Relaxed structures from a DFT study of interstitial Pt in Sb2Se3 (Pnma)

They can include metastable forms and reference structures, such as a clean host or a free molecule. Learned potentials proposed many of the starting structures, and made any amorphous part.

A periodic cell (PtSb48Se72), relaxed in r2SCAN+rVV10:
121
Lattice="0 11.9659 11.609 0 11.9659 -11.609 -12.0115 0 11.609" pbc="T T T"
Se -0.658 11.01 -7.255
Se -0.669 14.938 -7.227
Sb -1.755 12.931 -5.367
Sb -1.779 8.991 -5.307
Sb -6.354 10.955 -3.81
Se -2.521 6.947 -3.561
Se -2.517 10.907 -3.51
Se -2.546 14.936 -3.482
Se -8.525 10.976 -2.25
Sb -0.249 14.678 -2.247
Sb -0.352 3.004 -2.006
Sb -0.362 6.916 -1.982
Sb -0.336 10.795 -1.922
Sb -0.444 19.024 -1.931
Se -5.378 8.966 -1.496
Se -5.341 12.971 -1.5
Se -5.379 16.968 -1.472
Se -1.899 17.24 -0.76
Se -1.436 12.806 -0.652
Se -1.551 4.959 -0.627
Se -1.567 8.856 -0.584
Se -1.571 21.111 -0.639
Sb -7.761 8.968 -0.442
Sb -7.722 12.961 -0.44
Pt -0.008 15.953 0.002
Sb -4.29 6.98 0.441
Sb -4.252 10.974 0.442
Sb -4.232 14.969 0.431
Sb -4.282 18.939 0.495
Se -10.445 11.083 0.583
Se -6.672 6.97 1.5
Se -6.635 10.975 1.497
Se -6.611 14.957 1.483
Sb -11.653 13.022 1.978
Se -3.478 4.982 2.241
Se -3.49 8.965 2.25
Se -3.452 12.967 2.233
Se -3.486 16.966 2.265
Se -3.463 20.955 2.271
Se -9.496 9.027 3.505
Se -9.493 12.992 3.556
Se -9.516 16.934 3.602
Sb -5.638 4.985 3.816
Sb -5.661 8.986 3.809
Sb -5.629 12.976 3.804
Sb -5.663 16.975 3.833
Sb -5.646 20.959 3.807
Se -0.6 14.985 4.218
Se -0.608 10.954 4.321
Se -0.639 19.048 4.284
Se -0.663 6.925 4.383
Se -4.456 3 5.192
Se -4.485 6.983 5.169
Se -4.467 10.972 5.167
Se -4.462 14.967 5.171
Se -4.479 18.957 5.188
Se -4.465 22.952 5.19
Sb -10.241 10.948 5.301
Sb -10.257 7.009 5.365
Sb -10.276 14.98 5.387
Sb -10.29 18.956 5.437
Sb -1.77 8.994 6.193
Sb -1.723 12.947 6.169
Sb -1.74 16.919 6.217
Sb -1.777 5.008 6.314
Se -7.53 0.993 6.44
Se -7.558 4.974 6.418
Se -7.55 8.953 6.42
Se -7.535 12.952 6.42
Se -7.551 16.939 6.439
Se -7.547 20.934 6.441
Se -11.347 5.001 7.224
Se -11.359 8.927 7.245
Se -11.371 12.85 7.315
Se -11.414 16.917 7.391
Sb -6.374 2.99 7.792
Sb -6.382 6.964 7.788
Sb -6.37 10.948 7.799
Sb -6.35 14.933 7.778
Sb -6.383 18.931 7.803
Se -2.567 7.072 8.021
Se -2.507 11.023 7.999
Se -2.5 14.97 8.005
Se -8.551 10.951 9.338
Se -8.527 14.94 9.345
Se -8.535 2.991 9.368
Se -8.544 6.974 9.367
Se -8.558 18.94 9.377
Sb -0.354 11.036 9.595
Se -5.37 8.983 10.105
Se -5.322 12.949 10.061
Se -5.401 16.949 10.125
Se -1.545 13.017 10.952
Sb -7.732 12.965 11.114
Sb -7.757 4.99 11.178
Sb -7.738 8.981 11.176
Sb -7.779 16.935 11.177
Sb -4.272 10.958 12.043
Sb -4.261 14.948 12.041
Se -10.466 3.015 12.232
Se -10.442 10.791 12.245
Se -10.47 6.922 12.264
Se -10.576 19.093 12.256
Se -10.124 14.663 12.364
Se -6.641 10.957 13.113
Se -6.637 14.938 13.084
Se -6.692 6.991 13.157
Sb -11.575 12.876 13.533
Sb -11.676 21.106 13.526
Sb -11.663 4.97 13.612
Sb -11.662 8.902 13.62
Se -3.469 12.966 13.852
Sb -11.755 17.227 13.858
Se -9.462 16.963 15.093
Se -9.509 8.914 15.217
Se -9.453 12.865 15.196
Sb -5.632 12.976 15.432
Sb -10.238 14.926 16.906
Sb -10.248 10.942 17.022
Se -11.351 13.012 18.835
Se -11.411 8.982 18.896

A periodic cell (PtSb24Se36, charge -2), relaxed in r2SCAN+rVV10 with forces of up to 0.14 eV/Å left:
61
Lattice="0 0 -11.609 0 -11.9659 0 -12.0115 0 0" pbc="T T T"
Se -10.297 -8.625 -11.291
Se -10.375 -1.337 -11.27
Sb -4.276 -9.033 -11.206
Sb -4.283 -1.012 -11.244
Sb -4.208 -4.975 -11.084
Se -10.505 -5.021 -10.974
Pt -10.181 -10.968 -10.592
Se -6.668 -8.972 -10.121
Se -6.645 -1.033 -10.123
Se -6.6 -4.999 -10.041
Sb -0.633 -10.378 -9.938
Sb -0.135 -7.343 -9.887
Sb -11.653 -3.055 -9.741
Se -3.572 -10.991 -9.373
Se -3.45 -7.004 -9.32
Se -3.419 -2.984 -9.335
Se -9.457 -10.974 -8.071
Se -9.581 -7.028 -8.08
Se -9.48 -2.995 -8.081
Sb -5.6 -2.968 -7.773
Sb -5.626 -6.95 -7.728
Sb -5.755 -10.936 -7.588
Se -0.63 -4.931 -7.197
Se -0.637 -0.968 -7.188
Se -0.619 -9.002 -7.1
Se -4.406 -8.966 -6.408
Sb -10.206 -5.074 -6.351
Se -4.426 -4.952 -6.4
Se -4.415 -0.946 -6.41
Sb -10.141 -9.008 -6.326
Sb -10.206 -0.968 -6.317
Sb -1.686 -10.974 -5.35
Sb -1.703 -6.886 -5.288
Sb -1.669 -2.942 -5.29
Se -7.47 -3.015 -5.154
Se -7.425 -11.029 -5.12
Se -7.45 -7.062 -5.137
Se -11.341 -10.981 -4.212
Se -11.329 -6.956 -4.237
Se -11.345 -2.953 -4.14
Sb -6.34 -5.028 -3.761
Sb -6.229 -9.006 -3.72
Sb -6.243 -1.083 -3.748
Se -2.48 -8.914 -3.545
Se -2.457 -4.976 -3.452
Se -2.495 -0.985 -3.466
Se -8.546 -5.007 -2.272
Se -8.451 -8.99 -2.234
Sb -0.231 -8.921 -2.155
Se -8.462 -1.01 -2.241
Sb -0.224 -1.024 -2.055
Sb -0.218 -4.916 -1.89
Se -5.254 -10.976 -1.49
Se -5.294 -6.987 -1.533
Se -5.325 -3.033 -1.498
Se -1.613 -10.84 -0.763
Se -1.527 -6.975 -0.647
Se -1.493 -2.971 -0.585
Sb -7.817 -10.996 -0.355
Sb -7.696 -7.009 -0.429
Sb -7.788 -3.015 -0.424

A periodic cell (PtSb24Se36, charge -2), relaxed in r2SCAN+rVV10:
61
Lattice="0 0 -11.609 0 -11.9659 0 -12.0115 0 0" pbc="T T T"
Se -10.335 -9.381 -11.346
Sb -4.322 -4.943 -11.22
Se -10.356 -1.351 -11.23
Sb -4.277 -1.015 -11.16
Pt -0.822 -8.683 -10.99
Se -10.676 -5.182 -10.942
Sb -3.509 -8.92 -10.816
Se -6.66 -4.966 -10.073
Se -6.628 -0.953 -10.066
Sb -11.895 -10.974 -10
Se -6.643 -8.971 -9.987
Sb -11.731 -3.041 -9.847
Se -3.484 -2.967 -9.358
Sb -0.093 -6.884 -9.293
Se -3.341 -11.016 -9.184
Se -3.44 -6.843 -9.192
Se -9.69 -7.107 -8.169
Se -9.637 -10.955 -8.131
Se -9.558 -3.026 -8.136
Sb -5.683 -10.85 -7.866
Sb -5.737 -6.926 -7.768
Sb -5.655 -2.921 -7.692
Se -0.719 -0.989 -7.253
Se -0.72 -4.925 -7.225
Se -0.725 -8.982 -7.136
Se -4.501 -8.888 -6.447
Se -4.489 -4.929 -6.396
Sb -10.285 -1.012 -6.407
Se -4.479 -0.927 -6.414
Sb -10.268 -9.06 -6.309
Sb -10.296 -4.98 -6.295
Sb -1.787 -2.96 -5.37
Sb -1.782 -11.028 -5.335
Sb -1.782 -6.99 -5.277
Se -7.565 -6.996 -5.168
Se -7.549 -3.005 -5.176
Se -7.491 -10.961 -5.147
Se -11.364 -3.018 -4.389
Se -11.386 -11.022 -4.284
Se -11.376 -6.943 -4.283
Sb -6.29 -8.991 -3.788
Sb -6.431 -5.003 -3.764
Sb -6.318 -0.966 -3.75
Se -2.533 -9.032 -3.536
Se -2.49 -4.9 -3.508
Se -2.467 -1.048 -3.496
Sb -0.213 -9.03 -2.164
Se -8.431 -8.94 -2.222
Se -8.591 -4.968 -2.185
Se -8.508 -0.964 -2.245
Sb -0.175 -1.168 -2.079
Sb -0.257 -4.928 -1.983
Se -5.261 -10.951 -1.618
Se -5.35 -6.935 -1.476
Se -5.323 -2.954 -1.468
Se -1.707 -6.856 -0.955
Se -1.453 -11.076 -0.798
Se -1.539 -2.972 -0.621
Sb -7.842 -2.918 -0.476
Sb -7.56 -10.834 -0.374
Sb -7.635 -7.013 -0.293

A periodic cell (PtSb24Se36, charge +1, atomic moments summing to 0.7 μB), relaxed in r2SCAN+rVV10 with forces of up to 0.26 eV/Å left:
61
Lattice="0 0 -11.609 0 -11.9659 0 -12.0115 0 0" pbc="T T T"
Sb -4.213 -8.981 -11.098
Sb -4.17 -4.911 -11.106
Sb -4.197 -0.884 -11.096
Se -10.47 -8.991 -10.971
Se -10.47 -0.994 -10.966
Se -10.477 -4.991 -10.921
Se -6.62 -4.973 -10.241
Se -6.622 -8.933 -10.115
Se -6.619 -0.975 -10.129
Sb -11.691 -10.97 -9.66
Sb -11.707 -6.994 -9.628
Sb -11.697 -2.971 -9.604
Se -3.446 -10.929 -9.283
Se -3.452 -6.929 -9.331
Se -3.451 -2.947 -9.319
Se -9.561 -10.947 -8.035
Se -9.547 -6.975 -8.042
Se -9.536 -2.96 -8.031
Sb -5.706 -10.906 -7.786
Sb -5.701 -6.946 -7.843
Sb -5.701 -2.924 -7.819
Se -0.701 -8.948 -7.252
Se -0.687 -4.952 -7.298
Se -0.705 -0.955 -7.261
Se -4.497 -8.896 -6.468
Se -4.497 -0.959 -6.466
Se -4.55 -4.928 -6.418
Sb -10.328 -4.973 -6.255
Sb -10.309 -8.953 -6.242
Sb -10.319 -0.976 -6.225
Se -7.611 -10.983 -5.284
Sb -1.778 -10.92 -5.328
Sb -1.768 -6.988 -5.347
Sb -1.78 -2.892 -5.337
Se -7.6 -7.08 -5.244
Se -7.605 -2.898 -5.239
Se -11.405 -10.945 -4.29
Se -11.404 -6.95 -4.3
Se -11.409 -2.963 -4.3
Sb -6.435 -4.985 -4.069
Sb -6.401 -9.012 -3.87
Sb -6.385 -0.929 -3.893
Se -2.528 -8.927 -3.517
Se -2.425 -4.939 -3.494
Se -2.527 -0.962 -3.512
Se -8.584 -9.007 -2.293
Se -8.552 -4.961 -2.287
Se -8.548 -0.95 -2.277
Pt -4.592 -5.015 -2.237
Sb -0.324 -8.916 -1.979
Sb -0.327 -0.946 -1.977
Sb -0.235 -4.934 -1.864
Se -5.375 -7.232 -1.621
Se -5.341 -2.747 -1.586
Se -5.332 -10.951 -1.484
Se -1.526 -10.905 -0.631
Se -1.497 -6.914 -0.586
Se -1.497 -2.939 -0.588
Sb -7.738 -10.976 -0.467
Sb -7.793 -6.973 -0.544
Sb -7.757 -3 -0.51

A periodic cell (PtSb24Se36, charge +3, atomic moments summing to 0.7 μB), relaxed in r2SCAN+rVV10 with forces of up to 0.11 eV/Å left:
61
Lattice="0 0 -11.609 0 -11.9659 0 -12.0115 0 0" pbc="T T T"
Se -11.221 -9.046 -11.064
Sb -4.272 -8.921 -11.119
Sb -4.301 -4.951 -11.101
Sb -4.314 -0.939 -11.11
Se -10.554 -5.029 -10.921
Se -10.536 -1.078 -10.919
Se -6.638 -8.925 -9.989
Se -6.679 -4.92 -9.986
Se -6.691 -0.962 -9.984
Sb -11.841 -3.043 -9.731
Sb -12.002 -6.921 -9.552
Sb -11.955 -11.14 -9.465
Se -3.452 -10.928 -9.316
Se -3.462 -6.943 -9.29
Se -3.456 -2.954 -9.298
Se -9.546 -11.002 -8.302
Se -9.557 -7.085 -8.348
Se -9.524 -3.056 -8.177
Sb -5.612 -10.945 -7.737
Sb -5.626 -6.875 -7.714
Sb -5.546 -2.923 -7.648
Se -0.671 -9.051 -7.343
Se -0.677 -5.087 -7.225
Se -0.66 -1.008 -7.196
Sb -10.186 -9.039 -6.627
Sb -10.193 -5.008 -6.462
Sb -10.183 -1.19 -6.369
Se -4.441 -8.902 -6.334
Se -4.427 -4.926 -6.306
Se -4.418 -0.9 -6.315
Sb -1.632 -3.089 -5.327
Se -7.575 -10.966 -5.194
Sb -1.72 -11.034 -5.159
Se -7.576 -6.984 -5.172
Se -7.531 -2.974 -5.129
Sb -1.766 -7.09 -5.039
Se -11.174 -3.084 -4.46
Se -11.228 -11.128 -4.322
Se -11.246 -6.948 -4.315
Sb -6.251 -8.975 -4.062
Sb -6.396 -4.989 -3.75
Sb -6.385 -0.974 -3.768
Se -2.39 -4.985 -3.464
Se -2.375 -1.117 -3.498
Se -2.501 -9.041 -3.198
Sb -11.014 -9.03 -2.735
Se -8.564 -4.965 -2.161
Se -8.553 -0.931 -2.169
Se -8.41 -8.918 -2.142
Sb -0.173 -1.107 -1.851
Sb -0.176 -4.976 -1.821
Se -5.374 -2.958 -1.47
Se -5.401 -10.918 -1.365
Se -5.395 -6.936 -1.381
Pt -1.068 -9.039 -1.135
Se -1.525 -3.029 -0.603
Se -1.663 -11.346 -0.549
Se -1.623 -6.712 -0.513
Sb -7.775 -2.947 -0.459
Sb -7.728 -11.011 -0.208
Sb -7.709 -6.84 -0.201

A periodic cell (PtSb24Se36, charge -4), relaxed in r2SCAN+rVV10:
61
Lattice="0 0 -11.609 0 -11.9659 0 -12.0115 0 0" pbc="T T T"
Sb -4.303 -8.92 -11.17
Sb -4.324 -4.855 -11.208
Sb -4.199 -0.911 -11.212
Se -10.523 -1.103 -11.067
Se -10.55 -9.075 -10.895
Se -10.5 -5.088 -10.799
Se -6.659 -0.939 -10.184
Se -6.658 -8.911 -9.999
Se -6.674 -4.874 -10.023
Sb -11.891 -2.984 -9.691
Sb -11.802 -11.104 -9.566
Sb -11.828 -7.104 -9.404
Se -3.524 -10.955 -9.334
Se -3.506 -6.898 -9.334
Se -3.555 -2.866 -9.329
Se -9.557 -11.113 -8.178
Se -9.616 -3.002 -8.178
Se -9.526 -7.103 -8.108
Sb -5.797 -6.921 -8.051
Sb -5.831 -10.99 -7.878
Sb -5.838 -2.832 -7.923
Se -0.661 -9.141 -7.453
Se -0.67 -5.022 -7.462
Se -0.75 -1.069 -7.245
Se -4.516 -8.962 -6.621
Se -4.544 -4.822 -6.582
Se -4.536 -0.92 -6.45
Sb -10.357 -5.079 -6.294
Sb -10.171 -1.121 -6.282
Sb -10.34 -9.051 -6.244
Sb -1.681 -11.176 -5.37
Se -7.708 -11.061 -5.438
Se -7.753 -2.841 -5.363
Se -7.578 -7.009 -5.292
Sb -1.758 -3.098 -5.254
Sb -2.09 -7.031 -5.2
Se -11.353 -7.064 -4.58
Se -11.318 -3.128 -4.407
Se -11.349 -11 -4.336
Sb -5.849 -8.718 -4.269
Sb -5.951 -5.185 -4.304
Sb -6.438 -0.955 -4.209
Se -2.493 -1.118 -3.565
Pt -4.194 -6.888 -3.517
Se -2.393 -8.959 -3.416
Se -2.255 -5.075 -3.346
Se -8.51 -8.909 -2.376
Se -8.605 -4.969 -2.326
Se -8.56 -0.913 -2.322
Sb -11.997 -8.666 -1.658
Sb -0.316 -1.03 -1.722
Sb -11.574 -5.588 -1.575
Se -5.328 -10.848 -1.495
Se -5.347 -2.97 -1.521
Se -5.454 -6.886 -1.197
Se -1.549 -10.964 -0.655
Sb -7.77 -10.891 -0.632
Sb -8.087 -6.969 -0.641
Sb -7.776 -2.932 -0.59
Se -1.598 -2.904 -0.512
Se -1.596 -7.001 -0.387

A periodic cell (PtSb48Se72, charge -4), relaxed in r2SCAN+rVV10:
121
Lattice="0 11.9659 11.609 0 11.9659 -11.609 -12.0115 0 11.609" pbc="T T T"
Se -0.571 14.873 -7.5
Se -0.706 10.969 -7.297
Sb -1.7 12.919 -5.371
Sb -1.771 9.015 -5.284
Sb -6.32 11.016 -4.071
Se -2.493 11.003 -3.553
Se -2.518 6.964 -3.538
Se -2.367 14.982 -3.401
Se -8.483 11.116 -2.269
Sb -0.311 2.952 -1.968
Sb -0.314 6.951 -1.977
Sb -0.304 10.989 -1.785
Se -5.345 9.033 -1.492
Se -5.254 13.103 -1.413
Se -5.306 16.982 -1.087
Se -1.527 4.955 -0.665
Se -1.55 8.918 -0.653
Sb -7.714 13.111 -0.552
Sb -7.741 9.171 -0.462
Se -1.592 12.822 -0.528
Se -1.577 21.03 -0.53
Se -1.629 16.932 -0.391
Sb -4.267 7.109 0.394
Sb -4.218 11.108 0.416
Se -10.493 10.846 0.561
Sb -4.218 14.988 0.586
Sb -4.222 18.976 0.573
Se -6.645 7.004 1.483
Se -6.651 11.045 1.475
Se -6.577 14.971 1.697
Se -6.571 18.969 1.706
Sb -11.665 12.996 2.14
Se -3.458 4.997 2.177
Se -3.5 8.995 2.23
Se -3.47 12.902 2.372
Se -3.466 21.033 2.389
Se -3.43 16.961 2.456
Sb -5.714 5 3.515
Se -9.627 8.937 3.492
Se -9.419 12.844 3.483
Se -9.413 16.915 3.487
Sb -5.778 9.1 3.737
Sb -5.701 13.015 3.795
Sb -5.71 20.92 3.78
Sb -5.667 16.965 3.855
Se -0.567 7.001 4.095
Se -0.713 10.901 4.292
Se -0.668 14.934 4.321
Se -0.682 18.902 4.324
Se -4.49 2.971 4.977
Se -4.497 7.043 4.969
Se -4.493 10.941 5.193
Se -4.491 22.99 5.212
Sb -10.226 10.954 5.316
Se -4.519 14.918 5.263
Se -4.523 19.01 5.261
Sb -10.302 7.03 5.365
Sb -10.302 14.998 5.383
Sb -10.299 18.851 5.373
Se -7.689 9.256 6.14
Se -7.551 4.984 6.254
Sb -1.719 8.899 6.299
Sb -1.767 12.839 6.326
Sb -1.77 16.911 6.264
Sb -2.238 4.955 6.428
Se -7.588 12.982 6.487
Se -7.557 16.938 6.495
Se -7.605 20.915 6.484
Se -11.396 16.934 6.966
Se -11.336 13.013 7.237
Sb -5.896 3.225 7.329
Se -11.392 4.951 7.289
Sb -5.933 6.785 7.308
Se -11.361 8.954 7.269
Sb -6.322 10.912 7.543
Sb -6.349 14.94 7.823
Sb -6.36 18.942 7.791
Se -2.48 10.862 8.071
Se -2.51 14.9 8.07
Pt -4.269 5.023 8.18
Se -2.316 6.919 8.24
Se -8.374 3.084 9.246
Se -8.381 6.915 9.247
Se -8.474 10.844 9.342
Se -8.55 14.913 9.395
Se -8.545 18.995 9.401
Sb -0.277 10.894 9.83
Sb -11.849 15.408 10.041
Sb -11.757 18.375 10.039
Se -5.349 12.922 10.134
Se -5.401 16.954 10.09
Se -5.251 8.873 10.21
Sb -7.927 4.996 11.002
Se -1.545 12.957 10.956
Sb -7.712 8.844 11.065
Sb -7.748 12.794 11.138
Sb -7.776 16.954 11.126
Sb -4.255 14.874 12.039
Sb -4.207 10.899 12.064
Se -10.49 2.912 12.212
Se -10.488 6.987 12.206
Se -10.489 11.024 12.159
Se -10.497 14.987 12.375
Se -10.489 18.852 12.391
Se -6.636 10.918 13.107
Se -6.639 14.954 13.11
Sb -11.857 20.978 13.441
Sb -11.816 12.857 13.489
Sb -11.593 4.958 13.603
Sb -11.665 8.881 13.729
Se -3.497 12.971 13.871
Sb -11.807 16.915 13.912
Se -9.416 9.025 15.069
Se -9.586 12.954 15.092
Se -9.523 16.916 15.194
Sb -5.801 12.869 15.4
Sb -10.267 10.91 16.885
Sb -10.289 14.849 16.987
Se -7.655 12.698 17.747
Se -11.311 8.872 18.84
Se -11.356 12.912 18.872

A periodic cell (PtSb24Se36, charge -4), relaxed in r2SCAN+rVV10:
61
Lattice="0 0 -11.609 0 -11.9659 0 -12.0115 0 0" pbc="T T T"
Se -10.341 -5.208 -11.22
Sb -4.22 -5.026 -11.236
Sb -4.245 -1.11 -11.199
Se -10.439 -8.959 -11.136
Sb -4.257 -8.989 -11.136
Se -10.324 -1.384 -11.106
Se -6.653 -8.977 -10.118
Se -6.665 -5.007 -10.149
Se -6.684 -1.022 -10.137
Sb -11.665 -7.021 -9.809
Sb -11.652 -10.987 -9.715
Sb -11.62 -3.104 -9.624
Se -3.582 -11.026 -9.369
Se -3.517 -6.963 -9.366
Se -3.546 -3.008 -9.338
Se -9.307 -10.928 -8.254
Se -0.86 -9.256 -8.09
Se -9.541 -6.99 -8.082
Se -9.469 -3.1 -8.06
Se -0.718 -1.119 -7.869
Sb -5.729 -10.923 -7.824
Sb -5.725 -6.896 -7.813
Sb -5.767 -2.982 -7.835
Se -0.65 -5.149 -7.132
Se -4.495 -8.89 -6.491
Se -4.479 -4.932 -6.491
Se -4.561 -0.994 -6.482
Sb -9.682 -9.039 -6.399
Sb -10.736 -0.423 -6.356
Sb -10.255 -4.799 -6.225
Pt -0.071 -10.006 -5.827
Sb -1.762 -3.257 -5.396
Sb -1.352 -7.602 -5.27
Se -7.436 -6.988 -5.156
Se -7.513 -3.053 -5.151
Se -7.522 -11.067 -5.133
Sb -2.474 -10.92 -5.132
Se -11.396 -2.86 -4.454
Sb -6.286 -9.038 -3.829
Se -11.302 -6.929 -3.829
Sb -6.221 -5.011 -3.811
Sb -6.265 -1.091 -3.843
Se -11.209 -10.749 -3.597
Se -2.538 -4.944 -3.546
Se -2.519 -1.001 -3.466
Se -2.696 -9.001 -3.289
Se -8.436 -8.936 -2.271
Se -8.453 -4.98 -2.321
Se -8.48 -1.019 -2.275
Sb -0.366 -4.904 -2.006
Sb -0.313 -8.968 -1.913
Sb -0.356 -0.965 -1.845
Se -5.351 -10.975 -1.508
Se -5.312 -6.97 -1.515
Se -5.33 -2.982 -1.495
Sb -7.747 -10.962 -0.501
Sb -7.761 -6.868 -0.462
Se -1.647 -6.658 -0.524
Se -1.529 -10.987 -0.446
Sb -7.795 -2.952 -0.415
Se -1.63 -2.843 -0.438

A periodic cell (PtSb48Se72, charge -4), relaxed in r2SCAN+rVV10:
121
Lattice="0 11.9659 11.609 0 11.9659 -11.609 -12.0115 0 11.609" pbc="T T T"
Se -0.849 14.667 -8.055
Se -0.681 10.888 -7.899
Pt -0.02 13.942 -5.804
Sb -1.67 8.906 -5.417
Sb -1.349 16.319 -5.212
Sb -2.436 13.036 -5.137
Sb -6.296 10.96 -3.846
Se -2.486 7.057 -3.604
Se -2.496 10.968 -3.464
Se -2.694 14.909 -3.235
Se -8.475 10.987 -2.295
Sb -0.338 3.046 -2.046
Sb -0.322 7.052 -1.963
Sb -0.276 11.034 -2.026
Sb -0.447 18.947 -1.955
Sb -0.361 14.899 -1.813
Se -5.3 9.022 -1.515
Se -5.353 12.976 -1.48
Se -5.373 16.927 -1.471
Se -1.568 5.025 -0.744
Se -1.539 8.932 -0.577
Se -1.506 12.825 -0.454
Sb -7.753 12.978 -0.46
Sb -7.747 9.053 -0.447
Se -1.679 17.236 -0.395
Se -1.636 21.176 -0.408
Sb -4.224 7.003 0.388
Se -10.326 10.661 0.405
Sb -4.243 10.945 0.423
Sb -4.261 14.935 0.468
Sb -4.272 18.866 0.454
Se -6.609 7.028 1.465
Se -6.643 10.983 1.472
Se -6.659 14.934 1.493
Sb -11.638 13.011 1.815
Se -3.488 5.008 2.213
Se -3.486 8.985 2.257
Se -3.505 12.956 2.286
Se -3.537 16.924 2.302
Se -3.542 20.895 2.284
Se -9.312 13.01 3.258
Se -9.374 8.919 3.465
Se -9.531 16.933 3.495
Sb -5.669 5.051 3.789
Sb -5.665 8.974 3.825
Sb -5.678 12.956 3.835
Sb -5.741 20.92 3.799
Sb -5.711 16.946 3.855
Se -0.634 10.945 4.281
Se -0.674 6.793 4.412
Se -0.648 14.969 4.356
Se -0.636 18.958 4.362
Se -4.467 3.048 5.13
Se -4.504 22.91 5.122
Se -4.457 7.008 5.166
Sb -10.171 7.144 5.224
Se -4.495 10.97 5.198
Sb -10.679 11.578 5.208
Sb -9.617 14.866 5.167
Se -4.497 14.942 5.193
Se -4.489 18.937 5.16
Sb -10.347 18.983 5.447
Sb -1.697 16.899 6.227
Sb -1.748 12.87 6.252
Se -7.513 0.997 6.427
Se -7.514 4.976 6.42
Sb -1.842 8.791 6.401
Se -7.556 8.94 6.452
Se -7.552 12.894 6.484
Se -7.508 16.965 6.494
Se -7.514 20.936 6.456
Se -11.345 9.161 7.219
Se -11.377 4.984 7.345
Sb -6.333 2.99 7.782
Sb -6.347 6.974 7.796
Sb -6.343 10.898 7.822
Sb -6.342 14.928 7.822
Sb -6.265 18.951 7.817
Se -11.33 17.012 7.87
Se -11.18 13.224 8.049
Se -2.535 14.903 8.019
Se -2.529 10.949 8.076
Se -2.639 7.014 8.157
Se -8.507 2.989 9.33
Se -8.466 18.979 9.329
Se -8.528 6.962 9.359
Se -8.526 10.938 9.402
Se -8.486 14.993 9.399
Sb -0.373 10.962 9.802
Se -5.406 8.916 10.148
Se -5.373 12.942 10.117
Se -5.307 16.974 10.089
Se -1.562 13.047 10.999
Sb -7.77 5.001 11.189
Sb -7.79 8.948 11.225
Sb -7.749 12.975 11.17
Sb -7.737 17.052 11.155
Se -10.364 18.672 12.011
Se -10.498 3.134 12.077
Sb -4.281 10.869 12.076
Sb -4.269 14.944 12.053
Se -10.468 7.003 12.206
Se -10.444 14.851 12.245
Se -10.44 10.915 12.371
Se -6.712 6.919 13.131
Se -6.703 10.933 13.135
Se -6.642 14.967 13.114
Sb -11.641 16.938 13.415
Sb -11.74 4.912 13.642
Sb -11.682 8.887 13.594
Sb -11.563 20.925 13.577
Sb -11.672 12.891 13.673
Se -3.536 12.913 13.828
Se -9.527 8.878 15.239
Se -9.473 12.995 15.215
Se -9.49 16.963 15.162
Sb -5.683 12.98 15.406
Sb -10.314 11.002 17.009
Sb -10.26 15.03 16.978
Se -11.38 8.95 18.881
Se -11.365 12.938 18.882

A periodic cell (PtSb24Se36, charge +4), relaxed in HSE06 with forces of up to 0.11 eV/Å left:
61
Lattice="0 0 -11.609 0 -11.9659 0 -12.0115 0 0" pbc="T T T"
Sb -4.344 -4.991 -11.284
Sb -4.423 -9.05 -11.093
Sb -4.45 -0.947 -11.106
Se -10.306 -9.295 -10.92
Se -10.456 -5.013 -10.917
Se -10.313 -0.735 -10.931
Pt -8.484 -10.998 -10.419
Se -6.741 -5.02 -10.24
Se -6.853 -9.08 -9.977
Se -6.856 -0.936 -9.967
Sb -11.789 -10.982 -9.475
Se -3.659 -2.965 -9.454
Sb -11.492 -6.963 -9.439
Se -3.645 -7.047 -9.445
Sb -11.486 -3.038 -9.447
Se -3.501 -10.989 -9.341
Se -9.522 -10.992 -8.086
Se -9.358 -7.028 -7.967
Se -9.356 -2.968 -7.973
Sb -5.624 -10.964 -7.743
Sb -5.666 -6.95 -7.712
Sb -5.671 -3.024 -7.704
Se -0.448 -5.004 -7.563
Se -0.582 -8.95 -7.271
Se -0.587 -1.028 -7.268
Se -4.417 -4.979 -6.471
Se -4.47 -8.906 -6.411
Se -4.473 -1.046 -6.416
Sb -10.172 -4.992 -6.284
Sb -10.285 -8.873 -6.11
Sb -10.284 -1.11 -6.124
Sb -1.672 -10.949 -5.437
Se -7.481 -11.036 -5.272
Sb -1.732 -6.957 -5.275
Sb -1.746 -2.974 -5.276
Se -7.524 -6.975 -5.165
Se -7.535 -3.098 -5.165
Se -11.313 -6.951 -4.377
Se -11.327 -3.034 -4.384
Se -11.388 -10.977 -4.306
Sb -6.288 -9.01 -4.008
Sb -6.287 -1.068 -4.007
Sb -6.355 -5.031 -3.746
Se -2.473 -8.929 -3.611
Se -2.491 -1.022 -3.611
Se -2.407 -4.982 -3.514
Se -8.61 -8.942 -2.51
Se -8.61 -1.099 -2.504
Se -8.55 -5.022 -2.249
Sb -0.379 -8.972 -2.001
Sb -0.389 -0.942 -2.008
Sb -0.328 -4.958 -1.789
Se -5.336 -10.996 -1.686
Se -5.439 -7.053 -1.488
Se -5.443 -2.976 -1.469
Sb -7.796 -11.004 -1.267
Se -1.586 -10.938 -0.691
Se -1.478 -6.988 -0.558
Se -1.492 -2.92 -0.576
Sb -7.78 -6.961 -0.447
Sb -7.797 -3.111 -0.443
